DFT results

Pt5In (P-62m) (-1.6% biaxial strain in the (0001) plane) was studied in PBEsol, where its DOS near EF (about ±0.2 eV) equals 1.056 states/eV per atom, its strain-induced change in total energy equals 8.739 meV/atom and its direction-averaged in-plane stress σip (positive for tension) equals -5.668 GPa.
Within r2SCAN, monoclinic Ca2WO5 (C2, #5) is found to have a cell volume per atom of 15.0 Å³ per atom.
tetragonal Lu4Cu4O4SSe3 (P4mm, #99) was studied in PBEsol, where its bulk modulus B0 equals 98 GPa.
Within PBEsol, cubic HgCd3Se4 (P-43m, #215) (on the lattice of HgZn3Se4) (remark: without LO-TO splitting) is found to have a highest optical phonon frequency at Γ of 250 cm-1.
tetragonal Ta2MoPd (P4/mmm, #123) was studied in HSE06, where its bulk modulus B0 equals 227 GPa.
Within r2SCAN, tetragonal Sr2TeH2 (I4/mmm, #139) is found to have a D_calc of 4.460 g/cm3, an average distance from each atom to its closest neighbor of 2.693 Å, a lattice parameter a of 4.172 Å, a c lattice constant of 13.04 Å and an average nearest-neighbor distance at the 4-coordinate Sr site of 2.489 Å.
TiNb2CN2 (P3m1) was studied in PET-OMat-S (machine-learned potential), where its cell volume per atom equals 11.0 Å³ per atom.
Within HSE06, tetragonal CuHg2AlS4 (I-42m, #121) is found to have a cell volume per atom of 22.1 Å³ per atom.
monoclinic mercury selenide (HgSe) (C2/m, #12) was studied in optB88-vdW, where its cell volume per atom equals 26.2 Å³ per atom. As measured, HgSe (F-43m) has a volume of 28.15 Å³/atom (diffraction).
Within vdW-DF3-opt1, tetragonal CsMg4PAs2 (P4/mmm, #123) (at 3 GPa) is found to have a lowest ω_opt(Γ) (< 0 if imaginary) of 65.33 cm-1.
Within r2SCAN, orthorhombic Cu2CdSiS2Se2 (Fmm2, #42) (at 2 GPa) (remark: without LO-TO splitting) is found to have a highest optical phonon frequency at Γ of 478 cm-1.
Within WC, orthorhombic TaNb2Al9 (Fmmm, #69) is found to have a calculated band gap of 0.00 eV.
Within HSE06, cubic IrCu2Al (F-43m, #216) is found to have a DOS near EF (about ±0.2 eV) of 0.264 states/eV per atom and a mean Fermi speed of 9.646 10⁵ m/s.
Within SOGGA11, cubic MgTiPtCu (F-43m, #216) is found to have a bulk modulus B0 of 130 GPa.
tetragonal Al4PAs2Sb (I-4, #82) was studied in PET-OMAD-S (machine-learned potential), where its isotropic shear modulus μ (Hill approximation) equals 35.64 GPa, its E_VRH equals 90.57 GPa, its c11 equals 98.28 GPa, its c12 equals 49.97 GPa, its c13 equals 49.66 GPa and its c33 equals 96.85 GPa.
rhombohedral strontium hafnate (SrHfO3) (R-3, #148) (on the lattice of CaHfO3) was studied in DD-RSH-CAM, where its calculated band gap equals 7.91 eV. Experiment gives unstrained SrHfO3 (cubic perovskite, Pm-3m) a band gap of 6.1 eV.
Within WC, trigonal B3P2Sb (P3m1, #156) (+1.5% biaxial strain in the (0001) plane, other dimensions held) is found to have a calculated band gap of 0.37 eV.
tetragonal Hf5AlN4 (I4/m, #87) (at 6 GPa) was studied in optB88-vdW, where its DOS near EF (about ±0.2 eV) equals 0.313 states/eV per atom.
KLiPdF6 (P312) (on the lattice of RbLiPdF6) was studied in PBEsol (remark: without LO-TO splitting), where its highest optical phonon frequency at Γ equals 593 cm-1.
B2 CoGa (Pm-3m, #221) (+6.75% shear strain between [001] and [110]) was studied in optB88-vdW, where its lowest ω_opt(Γ) (< 0 if imaginary) equals 185.9 cm-1.
MnGaSi (I4/mmm) was studied in PBEsol (remark: without LO-TO splitting), where its highest optical phonon frequency at Γ equals 462 cm-1.
Within r2SCAN, tetragonal LaGa3Al (I4mm, #107) is found to have a ΔEf of -0.53 eV atom⁻¹.
rhombohedral IGZO (InGaZnO4) (R3m, #160) was studied in r2SCAN+D3(BJ), where its cell volume per atom equals 11.6 Å³ per atom.
Within AK13, CaTiO3 (R-3) is found to have a relative permittivity εr (electronic contribution, averaged over directions) of 4.289, a long-wavelength refractive index n∞ averaged over polarisation directions of 2.071 and a double refraction (ne − no) of -0.251. In the lab, CaTiO3 (Pnma) shows an electronic permittivity of 6 (square of refractive index). In the lab, CaTiO3 (perovskite, Pnma) shows a refractive index of 2.38 (at 589 nm, mean index) and a size of the birefringence of 0.017 (at 589 nm).